Cu3V2O8 (P-1): theory against experiment

Bulk modulus: calculated: r²SCAN+U 92 GPa | expt.: 52 GPa (high-pressure synchrotron X-ray diffraction)
Band gap: calculated: r²SCAN+U 1.72 eV; optB86b-vdW 0.00 eV; PBEsol+DMFT 2.14 eV; PBE0 4.21 eV; HSE06 3.43 eV; r2SCAN 0.74 eV; OFR2 0.34 eV; HISS 3.81 eV | expt.: 2.18 eV (powder, diffuse reflectance)
Volume: calculated: HISS 12.14 Å³/atom; r2SCAN 10.56 Å³/atom; CHGNet 0.3.0 (machine-learned potential) 13.21 Å³/atom; HSE06 12.77 Å³/atom; r²SCAN+U 10.6 Å³/atom; PBE0 12.67 Å³/atom | expt.: 11.98 Å³/atom (diffraction)
Density: calculated: PBE0 4.24 g/cm³; r2SCAN 5.09 g/cm³; HSE06 4.21 g/cm³; r²SCAN+U 5.07 g/cm³ | expt.: 4.5 g/cm³ (mcbirneyite, calculated from X-ray cell)